Calculated properties

With r²SCAN, we obtain for CuS₂Sm (P2₁/c) a mean atomic volume of 19 Å³/atom. Experimentally, CuS2Sm (P21/c) has a volume of 19.28 Å³/atom (diffraction).

With r²SCAN, we obtain for Sr4Cu3ScO8 (P4/mnc) a formation enthalpy of -2.4 eV/atom.

With r²SCAN, we obtain for Ba₂Rb₂Te₃ (I2₁3) an ε_∞ of 4.97.

Calculations on ZnGeAs2 (P-4m2) with HSE06 yield a computed smallest direct band-gap energy E_g,dir of 0.14 eV. As measured, ZnGeAs2 (chalcopyrite, I-42d) has a band gap of 1.15 eV (300 K).